{"compound": "X1-LSO", "method": "r2SCAN meta-GGA", "frequency-pressure slope of the highest phonon mode [cm-1/GPa]": 11.5, "Grüneisen parameter γi of the highest-wavenumber mode": 1.20, "K [GPa]": 106, "experiment": "Lu2SiO5 (C2/c): bulk modulus = 135 GPa"}
{"compound": "cubic Cs3SbO3", "space_group": "P213, No. 198", "method": "r2SCAN+rVV10", "frequency-pressure slope of the highest phonon mode [cm-1/GPa]": 5.4, "Grüneisen parameter γi of the highest-wavenumber mode": 0.18, "γ_min for phonon modes with ω ≥ 50 cm-1": 0.1, "K [GPa]": 23}
{"compound": "Ca5As3", "space_group": "P63/mcm", "method": "r2SCAN+rVV10", "frequency-pressure slope of the highest phonon mode [cm-1/GPa]": 7.1, "Grüneisen parameter γi of the highest-wavenumber mode": 1.15, "γ_min for phonon modes with ω ≥ 50 cm-1": 0.4, "K [GPa]": 44}
{"compound": "orthorhombic yttrium orthoferrite", "method": "r2SCAN+U", "frequency-pressure slope of the highest phonon mode [cm-1/GPa]": 5.0, "Grüneisen parameter γi of the highest-wavenumber mode": 1.49, "γ_min for phonon modes with ω ≥ 50 cm-1": 0.74, "K [GPa]": 193}
{"compound": "rhombohedral Pd3Se2", "space_group": "R32, No. 155", "method": "r2SCAN meta-GGA", "frequency-pressure slope of the highest phonon mode [cm-1/GPa]": 3.8, "Grüneisen parameter γi of the highest-wavenumber mode": 1.75, "γ_min for phonon modes with ω ≥ 50 cm-1": 0.92, "K [GPa]": 97}
{"compound": "orthorhombic distrontium silicide", "space_group": "Pnma, No. 62", "method": "r2SCAN meta-GGA", "frequency-pressure slope of the highest phonon mode [cm-1/GPa]": 9.4, "Grüneisen parameter γi of the highest-wavenumber mode": 1.22, "γ_min for phonon modes with ω ≥ 50 cm-1": 0.2, "K [GPa]": 30}
{"compound": "monoclinic Ca2AlTaO6", "space_group": "P21/c, No. 14", "method": "r2SCAN meta-GGA", "frequency-pressure slope of the highest phonon mode [cm-1/GPa]": 5.0, "Grüneisen parameter γi of the highest-wavenumber mode": 1.13, "γ_min for phonon modes with ω ≥ 50 cm-1": 0.76, "K [GPa]": 192}
{"compound": "hexagonal BaNi2Al9", "space_group": "P6/mmm, No. 191", "method": "r2SCAN meta-GGA", "frequency-pressure slope of the highest phonon mode [cm-1/GPa]": 8.1, "Grüneisen parameter γi of the highest-wavenumber mode": 1.55, "γ_min for phonon modes with ω ≥ 50 cm-1": 0.84, "K [GPa]": 86}
{"compound": "ScPdGa", "space_group": "Pnma", "method": "r2SCAN meta-GGA", "frequency-pressure slope of the highest phonon mode [cm-1/GPa]": 5.4, "Grüneisen parameter γi of the highest-wavenumber mode": 2.25, "γ_min for phonon modes with ω ≥ 50 cm-1": 0.7, "K [GPa]": 111}
{"compound": "cubic WMo3", "space_group": "Fm-3m, No. 225", "method": "r2SCAN meta-GGA", "frequency-pressure slope of the highest phonon mode [cm-1/GPa]": 1.2, "Grüneisen parameter γi of the highest-wavenumber mode": 1.53, "γ_min for phonon modes with ω ≥ 50 cm-1": 1.53, "K [GPa]": 286}
{"compound": "Sr2MoO4", "space_group": "Immm", "method": "r2SCAN+U", "frequency-pressure slope of the highest phonon mode [cm-1/GPa]": 10.4, "Grüneisen parameter γi of the highest-wavenumber mode": 2.13, "γ_min for phonon modes with ω ≥ 50 cm-1": 0.35, "K [GPa]": 139}
{"compound": "Rb2Cr2O7", "space_group": "C2/c", "method": "r2SCAN meta-GGA", "frequency-pressure slope of the highest phonon mode [cm-1/GPa]": 6.3, "Grüneisen parameter γi of the highest-wavenumber mode": 0.12, "γ_min for phonon modes with ω ≥ 50 cm-1": -0.26, "K [GPa]": 19}
{"compound": "orthorhombic V3GaC", "space_group": "Cmcm, No. 63", "method": "r2SCAN meta-GGA", "frequency-pressure slope of the highest phonon mode [cm-1/GPa]": 3.5, "Grüneisen parameter γi of the highest-wavenumber mode": 0.96, "γ_min for phonon modes with ω ≥ 50 cm-1": -0.1, "K [GPa]": 191}
{"compound": "Co2GaAl", "space_group": "Fm-3m", "method": "r2SCAN meta-GGA", "frequency-pressure slope of the highest phonon mode [cm-1/GPa]": 3.2, "Grüneisen parameter γi of the highest-wavenumber mode": 1.63, "γ_min for phonon modes with ω ≥ 50 cm-1": 1.63, "K [GPa]": 175}
{"compound": "BaZn2Si2", "space_group": "I4/mmm", "method": "r2SCAN meta-GGA", "frequency-pressure slope of the highest phonon mode [cm-1/GPa]": 8.9, "Grüneisen parameter γi of the highest-wavenumber mode": 1.62, "γ_min for phonon modes with ω ≥ 50 cm-1": -0.3, "K [GPa]": 67}
{"compound": "ZnNi2O4", "space_group": "I41/a", "method": "r2SCAN+U", "frequency-pressure slope of the highest phonon mode [cm-1/GPa]": 5.4, "Grüneisen parameter γi of the highest-wavenumber mode": 1.53, "γ_min for phonon modes with ω ≥ 50 cm-1": 0.23, "K [GPa]": 190}
{"compound": "orthorhombic CaSn2O3", "space_group": "Pnma, No. 62", "method": "r2SCAN+rVV10", "frequency-pressure slope of the highest phonon mode [cm-1/GPa]": 6.2, "Grüneisen parameter γi of the highest-wavenumber mode": 0.27, "γ_min for phonon modes with ω ≥ 50 cm-1": -0.08, "K [GPa]": 29}
{"compound": "hexagonal Zr5Ir3", "space_group": "P63/mcm, No. 193", "method": "r2SCAN meta-GGA", "frequency-pressure slope of the highest phonon mode [cm-1/GPa]": 1.7, "Grüneisen parameter γi of the highest-wavenumber mode": 1.00, "γ_min for phonon modes with ω ≥ 50 cm-1": 1.0, "K [GPa]": 167}
{"compound": "Cu3N", "space_group": "Pm-3m", "method": "r2SCAN meta-GGA", "frequency-pressure slope of the highest phonon mode [cm-1/GPa]": 9.2, "Grüneisen parameter γi of the highest-wavenumber mode": 1.78, "γ_min for phonon modes with ω ≥ 50 cm-1": 0.0, "K [GPa]": 129, "experiment": "bulk modulus = 114 GPa (powder, synchrotron X-ray diffraction in a diamond anvil cell)"}
{"compound": "high-temperature tetragonal La2NiO4", "method": "r2SCAN+U", "frequency-pressure slope of the highest phonon mode [cm-1/GPa]": 8.3, "Grüneisen parameter γi of the highest-wavenumber mode": 1.97, "γ_min for phonon modes with ω ≥ 50 cm-1": 0.89, "K [GPa]": 159}
{"compound": "AgVP2S6", "space_group": "P2/c", "method": "r2SCAN+rVV10", "frequency-pressure slope of the highest phonon mode [cm-1/GPa]": 2.2, "Grüneisen parameter γi of the highest-wavenumber mode": 0.09, "γ_min for phonon modes with ω ≥ 50 cm-1": -0.08, "K [GPa]": 26}
{"compound": "YZnPO", "space_group": "R-3m", "method": "r2SCAN meta-GGA", "frequency-pressure slope of the highest phonon mode [cm-1/GPa]": 2.5, "Grüneisen parameter γi of the highest-wavenumber mode": 0.58, "γ_min for phonon modes with ω ≥ 50 cm-1": 0.58, "K [GPa]": 108}
{"compound": "wadsleyite (Mg2SiO4)", "space_group": "Imma", "method": "r2SCAN meta-GGA", "frequency-pressure slope of the highest phonon mode [cm-1/GPa]": 4.8, "Grüneisen parameter γi of the highest-wavenumber mode": 0.87, "γ_min for phonon modes with ω ≥ 50 cm-1": 0.3, "K [GPa]": 171, "experiment": "bulk modulus = 174 GPa (β, 298 K)"}
{"compound": "orthorhombic calcium scandate", "space_group": "Pnma, No. 62", "method": "r2SCAN meta-GGA", "frequency-pressure slope of the highest phonon mode [cm-1/GPa]": 4.5, "Grüneisen parameter γi of the highest-wavenumber mode": 1.02, "γ_min for phonon modes with ω ≥ 50 cm-1": -0.1, "K [GPa]": 156}
{"compound": "orthorhombic NiBi3", "space_group": "Pnma, No. 62", "method": "r2SCAN+rVV10", "frequency-pressure slope of the highest phonon mode [cm-1/GPa]": -0.8, "Grüneisen parameter γi of the highest-wavenumber mode": -0.15, "K [GPa]": 39}
{"compound": "orthorhombic manganese tetraborate", "space_group": "Cmcm, No. 63", "method": "r2SCAN+U", "frequency-pressure slope of the highest phonon mode [cm-1/GPa]": 3.9, "Grüneisen parameter γi of the highest-wavenumber mode": 0.72, "γ_min for phonon modes with ω ≥ 50 cm-1": 0.01, "K [GPa]": 221}
{"compound": "Zr4CuP", "space_group": "P4/mcc", "method": "r2SCAN meta-GGA", "frequency-pressure slope of the highest phonon mode [cm-1/GPa]": 4.1, "Grüneisen parameter γi of the highest-wavenumber mode": 1.63, "γ_min for phonon modes with ω ≥ 50 cm-1": 0.2, "K [GPa]": 126}
{"compound": "BaGe4O9", "space_group": "P321", "method": "r2SCAN meta-GGA", "frequency-pressure slope of the highest phonon mode [cm-1/GPa]": 3.9, "Grüneisen parameter γi of the highest-wavenumber mode": 0.43, "γ_min for phonon modes with ω ≥ 50 cm-1": -1.1, "K [GPa]": 99}
{"compound": "HfGeO4", "space_group": "I41/a", "method": "r2SCAN meta-GGA", "frequency-pressure slope of the highest phonon mode [cm-1/GPa]": 4.0, "Grüneisen parameter γi of the highest-wavenumber mode": 1.16, "γ_min for phonon modes with ω ≥ 50 cm-1": -0.33, "K [GPa]": 236, "experiment": "bulk modulus = 242 GPa (high-pressure angle-dispersive powder X-ray diffraction)"}
{"compound": "orthorhombic Ru2Si", "space_group": "Pnma, No. 62", "method": "r2SCAN meta-GGA", "frequency-pressure slope of the highest phonon mode [cm-1/GPa]": 2.5, "Grüneisen parameter γi of the highest-wavenumber mode": 1.81, "γ_min for phonon modes with ω ≥ 50 cm-1": 0.8, "K [GPa]": 277}
{"compound": "GeSi7", "space_group": "P-43m", "method": "r2SCAN meta-GGA", "frequency-pressure slope of the highest phonon mode [cm-1/GPa]": 5.6, "Grüneisen parameter γi of the highest-wavenumber mode": 1.04, "γ_min for phonon modes with ω ≥ 50 cm-1": -1.5, "K [GPa]": 94}
{"compound": "monoclinic Sr2Hf3S8", "space_group": "C2/m, No. 12", "method": "r2SCAN+rVV10", "frequency-pressure slope of the highest phonon mode [cm-1/GPa]": 5.5, "Grüneisen parameter γi of the highest-wavenumber mode": 0.88, "γ_min for phonon modes with ω ≥ 50 cm-1": 0.1, "K [GPa]": 58}